Computed values

Task: estimate the HSE06+D3 result for HgCuSeI [Pna2₁, orthorhombic].
Answer: E_f -0.28 eV per atom

Q: What does PBE give for HgYbF₄ [I4₁/amd, tetragonal]?
A: The mass density is 8.15 g/cm³, the energy above the lowest-energy combination of other phases is 103 meV atom⁻¹, the cohesive energy of the solid is 3.78 eV per atom and the N(E_F) is 1.18 per eV per atom.

Task: estimate the r2SCAN+U result for Fe₃Ca₅O₈ [F222, orthorhombic] (remark: the magnetic order is undecided).
Answer: net magnetization 0.25 Bohr magnetons per atom

Task: estimate the r2SCAN result for BeNbGe [Pnma, orthorhombic].
Answer: average volume per atom 13.4 Å³/atom

Q: What does HSE06 give for bismoclite (bismuth oxychloride)?
A: The theoretical electronic band gap is 3.60 eV.
Measurements on it find a band gap of 3.22 eV.

Q: What does r2SCAN give for Lu2MnSe4 [Fd-3m]?
A: The mass density is 6.45 g/cm³, the energy above the lowest-energy combination of other phases is 1 meV atom⁻¹ and the cohesive energy of the solid is 4.91 eV per atom.

Task: estimate the r2SCAN+rVV10 result for CsCl₂ [I4/mmm, tetragonal].
Answer: average volume per atom 37.1 Å³/atom

Task: estimate the r2SCAN result for Rh₂HfPa [Fm3̄m, cubic].
Answer: net magnetization 0.21 Bohr magnetons per atom

Q: What does PBE give for Gd₃CHSe₂ [P6₃/mmc, hexagonal]?
A: The maximum local magnetic moment is 6.89 μ_B, the μ_0M is 0.60 T and the lowest energy among non-FM spin configurations, referenced to FM is -2 meV per magnetic atom.

Task: estimate the PBE result for BiWSe3 [P21].
Answer: mass density 7.50 g/cm³, energy above the lowest-energy combination of other phases 106 meV atom⁻¹, cohesive energy of the solid 4.12 eV per atom and N(E_F) 0.14 per eV per atom

Q: What does r2SCAN give for GaCa₂ [Fm3̄m, cubic] (nonmagnetic calculation)?
A: The average volume per atom is 32.8 Å³/atom.

Q: What does r2SCAN+rVV10 give for ZnTl₂KCl₅ [P2₁, monoclinic]?
A: The E_f is -1.51 eV per atom.

Task: estimate the r2SCAN+rVV10 result for CdNi₃N [Pm3̄m, cubic].
Answer: mass density 9.13 g/cm³, energy above the lowest-energy combination of other phases -115 meV atom⁻¹, cohesive energy of the solid 4.30 eV per atom and N(E_F) 0.49 per eV per atom

Task: estimate the r2SCAN+U result for Fe₂Rb₂O₅ [C2/m, monoclinic].
Answer: net magnetization 0.00 Bohr magnetons per atom

Task: estimate the r2SCAN+rVV10 result for lead zinc tungstate [I4mm, tetragonal].
Answer: E_f -1.84 eV per atom

Task: estimate the r2SCAN result for NiFeO₅P [C2/c, monoclinic].
Answer: E_f -1.91 eV per atom

Task: estimate the HSE06 result for SrNa₂AsH [P4/mbm, tetragonal].
Answer: E_f -0.64 eV per atom

Task: estimate the r2SCAN+rVV10 result for Pb₂BeB₂O₆ [C2, monoclinic].
Answer: mass density 6.01 g/cm³, energy above the lowest-energy combination of other phases 59 meV atom⁻¹ and cohesive energy of the solid 5.82 eV per atom

Task: estimate the r2SCAN result for HgMg₂Na₃As₃ [P4/nmm, tetragonal].
Answer: net magnetization 0.00 Bohr magnetons per atom

Q: What does r2SCAN give for Ni₆Mn₂H₅ [R3̄m, rhombohedral]?
A: The average volume per atom is 7.8 Å³/atom.

Task: estimate the r2SCAN result for Mn₂MgSb₂ [P3̄m1, trigonal].
Answer: average volume per atom 24.1 Å³/atom

Task: estimate the PBE result for Mo₈P₅ [Pm, monoclinic].
Answer: E_f -0.51 eV per atom

Task: estimate the r2SCAN result for Eu2PdSi3 [P6/mmm].
Answer: average volume per atom 21.4 Å³/atom
In experiments on it, the volume is 21.77 Å³/atom (diffraction).

Task: estimate the r2SCAN+U result for MoCrH₂Cl₄ [P4/m, tetragonal].
Answer: E_f -0.71 eV per atom

Task: estimate the r2SCAN+rVV10 result for AcPd3Au2 [P6/mmm] (no spin).
Answer: E_f -0.67 eV per atom

Q: What does r2SCAN give for WRbF₄ [P4/mbm, tetragonal]?
A: The net magnetization is 0.00 Bohr magnetons per atom.

Q: What does r2SCAN+U give for Ti₂CrO₅ [Cmcm, orthorhombic]?
A: The mass density is 4.15 g/cm³ and the energy above the lowest-energy combination of other phases is 43 meV atom⁻¹.

Task: estimate the r2SCAN+U+V result for FeH₂F₅ [C2/c, monoclinic] (element: Fe).
Answer: average Hubbard interaction ⟨U⟩ by the linear-response (LR) method at the r2SCAN level 4.59 eV and r2SCAN linear-response inter-site V averaged over the ligands 0.96 eV

Task: estimate the PBE result for NbB₆ [Pm3̄m, cubic].
Answer: net magnetization 0.00 Bohr magnetons per atom

Task: estimate the r2SCAN+D4 result for Lu(OH)Cl2 [C2/m].
Answer: E_f -2.37 eV per atom

Q: What does r2SCAN give for C40 vanadium disilicide (nonmagnetic calculation)?
A: The theoretical electronic band gap is 0.00 eV.
When VSi2 (P6222) is measured, the band gap is 0 eV (a metal, no gap).

Task: estimate the PBE result for LuPbRbF₆ [Pc, monoclinic].
Answer: E_f -3.19 eV per atom